Calculated properties

| compound | space group | system | method | remark | result | expt. |
|---|---|---|---|---|---|---|
| NiCu | P-6m2 | Co on the Cu site, 8.33% Co doping | DFT-LDA | - | density of electronic states g(E) within roughly 0.4 eV on either side of the Fermi level 1.130 states/eV per atom; spin polarization near the Fermi level -31.65 %; total magnetic moment per cell 4.6 μB | - |
| CaCl2 | P-3m1 | - | r2SCAN+rVV10 | - | V/N 27.6 Å3/atom | CaCl2 (Pnnm): volume = 28.09 Å³/atom (diffraction) |
| TiIrBr6 | C2/c | - | HSE06 hybrid DFT | - | largest local spin magnetic moment μ_spin 0.898 μB | - |
| 1T-TiSe2 | P-3m1 | at a (0001) biaxial strain of -3.6% | PBE+D3(BJ) | - | lattice parameter a 3.357 Å; c-axis lattice parameter 5.999 Å | unstrained TiSe2 (P-3m1): a = 3.534 Å |
| manganosite (MnO) | - | - | GGA-PBEsol | not the ground state | total magnetic moment per atom 2.25 μB/atom | - |
| Ni3Sn2Sb2 | C2/m | - | GGA-PBEsol | - | density of electronic states g(E) within roughly 0.2 eV on either side of the Fermi level 0.396 states/eV per atom | - |
| AlB2-type YB2 | P6/mmm | Sc substituting for Y, 1 in 8 | WC | - | density of electronic states g(E) within roughly 0.4 eV on either side of the Fermi level 0.338 states/eV per atom | - |
| WMoS2Te2 | P3m1 | Nb on the W site, substituted fraction x = 1/4 | vdW-DF-cx | doubtful: it includes the strain energy of another functional's geometry | substitution energy E_sub -1.38 eV | - |
| (0001) hexagonal CrSi2 surface | - | 12.7 Å thick | r2SCAN meta-GGA | doubtful | workfunction 4.18 eV | CrSi2 (P6222): work function = 3.78 eV |
| BaPtP | P213 | neutral P vacancy, 24-atom cell | DFT-LDA | - | density of electronic states g(E) within roughly 0.4 eV on either side of the Fermi level 0.408 states/eV per atom | - |
| (010) GaAl2As2P surface | Cm | 4.0 Å thick | GGA-PBE | - | nearest-neighbor distance averaged over all atoms 2.356 Å; slab thickness d between the centres of the outermost atoms 2.582 Å; shortest interatomic distance 2.305 Å | - |
| (010) RbK5Cl6 surface | C2/m | 6.7 Å thick | SevenNet-l3i5 (machine-learned potential) | - | surface energy 0.27 J m⁻² | - |